{"compound": "Sc3Ru2Cu", "space_group": "P4/mmm", "method": "PBEsol", "density of states within about 0.2 eV of the Fermi energy [states/eV per atom]": 0.580, "G_VRH [GPa]": 56.81, "E_Hill [GPa]": 148.9, "C11 [GPa]": 238.1, "C12 [GPa]": 80.71, "C13 [GPa]": 90.79}
{"compound": "Ti3Zn2Ga", "space_group": "P-3m1, No. 164", "method": "r2SCAN", "density of states within about 0.2 eV of the Fermi energy [states/eV per atom]": 0.806, "direction-averaged ω_p [eV]": 2.954, "ω_p (basal plane) [eV]": 2.892, "Drude ħω_p (c-axis component) [eV]": 3.075, "ρ_0λ averaged over transport directions [10⁻¹⁶ Ω m²]": 15.17, "(ρλ)_ab [10⁻¹⁶ Ω m²]": 15.74}
{"compound": "BaMnZnF6", "space_group": "P312", "method": "r2SCAN", "remark": "without LO-TO splitting", "highest optical phonon frequency at Γ [1/cm]": 428}
{"compound": "HfTaN", "space_group": "P3m1", "system": "on the lattice of HfZrN", "method": "PET-OMat-S (machine-learned potential)", "remark": "without LO-TO splitting", "highest optical phonon frequency at Γ [1/cm]": 447}
{"compound": "VRuGa", "space_group": "I4mm", "method": "HSE03", "V/N [Å³/atom]": 13.4}
{"compound": "wurtzite cadmium(II) selenide", "system": "+1% equibiaxial strain in (10-10)", "method": "BEEF-vdW", "elastic strain energy [meV/atom]": 0.874, "half-trace of the in-plane stress tensor (compression negative) [GPa]": 0.595}
{"compound": "Ba2Ta2O7", "space_group": "Imma, No. 74", "system": "shear strain of +2.4% between the [001] and [010] directions", "method": "evGW0@r2SCAN", "theoretical VBM–CBM gap [eV]": 4.81}
{"compound": "MgHgZn2Se4", "space_group": "P-4m2, No. 115", "method": "PBEsol", "V/N [Å³/atom]": 24.8}
{"compound": "MgIn2SnN4", "space_group": "I-42m", "method": "PBEsol", "lowest optical phonon frequency at Γ (imaginary shown as negative) [1/cm]": 132.7}
{"compound": "A15 vanadium-gallium", "space_group": "Pm-3n, No. 223", "method": "LDA", "density of states within about 0.2 eV of the Fermi energy [states/eV per atom]": 1.867}
{"compound": "CdGaAsS", "space_group": "R3m", "method": "rSCAN", "remark": "doubtful: it includes the strain energy of another functional's geometry", "E_form [eV per atom]": -0.63}
{"compound": "TiV2Ru", "space_group": "F-43m, No. 216", "system": "under 6 GPa", "method": "PBEsol", "lowest optical phonon frequency at Γ (imaginary shown as negative) [1/cm]": 232.9}
{"compound": "4H hexagonal metallic silver", "system": "uniaxial strain ε = +1.2% along [11-20]", "method": "LDA", "lowest optical phonon frequency at Γ (imaginary shown as negative) [1/cm]": 48.81}
{"compound": "PdAs2 (palladium diarsenide)", "space_group": "C2/c, No. 15", "measured": "PdAs2 (Pa-3): volume 17.81 Å³/atom (diffraction)", "method": "r2SCAN", "V/N [Å³/atom]": 19.9}
{"compound": "ZrCuSi2", "space_group": "P4/nmm, No. 129", "method": "HSE06", "remark": "without LO-TO splitting", "highest optical phonon frequency at Γ [1/cm]": 357}
{"compound": "Ti2Sn2Te3SSe4", "space_group": "P1", "method": "optPBE-vdW", "V/N [Å³/atom]": 33.0}
{"compound": "Cu2MnZrTe4", "space_group": "Fmm2, No. 42", "method": "r2SCAN", "E_form [eV per atom]": -0.45}
{"compound": "CdS (cadmium monosulfide)", "space_group": "R3m, No. 160", "measured": "CdS (F-43m): highest zone-centre phonon 246 cm⁻¹ (film, 4.1 nm, 100 K, in situ resonant Raman)", "method": "PBEsol", "remark": "without LO-TO splitting", "highest optical phonon frequency at Γ [1/cm]": 294}
{"compound": "CsKGa2S4", "space_group": "I422", "method": "r2SCAN+D3(BJ)", "remark": "doubtful: it includes the strain energy of another functional's geometry", "ΔH_mix relative to KGaS2 (I4/mcm) and CsGaS2 (I4/mcm) [meV/atom]": 10.98}
{"compound": "Sc2N", "space_group": "P63mc, No. 186", "method": "r2SCAN", "density of states within about 0.2 eV of the Fermi energy [states/eV per atom]": 0.704, "direction-averaged ω_p [eV]": 2.942, "ω_p (basal plane) [eV]": 3.173, "Drude ħω_p (c-axis component) [eV]": 2.414, "ρ_0λ averaged over transport directions [10⁻¹⁶ Ω m²]": 16.36, "(ρλ)_ab [10⁻¹⁶ Ω m²]": 14.93}
{"compound": "LuPt3B", "space_group": "P4mm", "method": "HSE06", "density of states within about 0.2 eV of the Fermi energy [states/eV per atom]": 0.139}
{"compound": "MgCu3B", "space_group": "Amm2", "method": "r2SCAN", "density [g/cm^3]": 6.045, "⟨d_NN⟩ [angstrom]": 2.134, "lattice parameter a [angstrom]": 3.406, "unit-cell parameter b [angstrom]": 5.050, "cell length c [angstrom]": 7.213, "mean distance between the Cu site and its first-shell neighbors [angstrom]": 2.090}
{"compound": "InGaAl2P4", "space_group": "P-42m, No. 111", "system": "uniaxial strain ε = +1.6% along [001]", "method": "PET-OMAD-S (machine-learned potential)", "remark": "without LO-TO splitting", "highest optical phonon frequency at Γ [1/cm]": 412}
{"compound": "vacancy-ordered double perovskite Rb2TiCl6", "space_group": "Fm-3m", "method": "r2SCAN", "average electronic part of the relative permittivity": 3.107, "long-wavelength index of refraction (isotropic average)": 1.763, "linear birefringence (e-ray index minus o-ray index)": 0.000}
{"compound": "YZr2N3", "space_group": "I4/mmm", "method": "PBEsol", "theoretical VBM–CBM gap [eV]": 0.00}
{"compound": "Ga2Al3P2Sb3", "space_group": "R3m, No. 160", "system": "under 3 GPa", "method": "LDA", "V/N [Å³/atom]": 23.6}
{"compound": "FrBr2", "space_group": "C2/m, No. 12", "method": "r2SCAN", "lowest optical phonon frequency at Γ (imaginary shown as negative) [1/cm]": 14.32}
{"compound": "LiHg2TlS4", "space_group": "I-42m, No. 121", "method": "PET-MAD-S 1.6 (machine-learned potential)", "C44 [GPa]": 23.01, "Voigt-Reuss-Hill Poisson ratio ν_VRH": 0.351, "longitudinal acoustic velocity (polycrystalline average) [km/s]": 3.199, "aggregate shear-wave velocity V_S [km/s]": 1.533, "Θ_D (elastic) [K]": 175.5}
{"compound": "KTlBa2Br6", "space_group": "R3, No. 146", "method": "r2SCAN", "remark": "without LO-TO splitting", "highest optical phonon frequency at Γ [1/cm]": 130}
{"compound": "Rb2AgRhH6", "space_group": "P-3m1, No. 164", "system": "-1.5% equibiaxial strain in (0001)", "method": "r2SCAN", "theoretical direct band gap [eV]": 2.672}
{"compound": "KNbO3 (potassium metaniobate)", "space_group": "P4mm, No. 99", "system": "uniaxial strain ε = -1% along [001]", "measured": "unstrained KNbO3 (P4mm): volume 12.98 Å³/atom (diffraction)", "method": "SevenNet-l3i5 (machine-learned potential)", "V/N [Å³/atom]": 13.6}
{"compound": "B8 magnesium telluride", "method": "WC", "remark": "doubtful: it includes the strain energy of another functional's geometry", "E − E_ZB [meV/atom]": -21.86}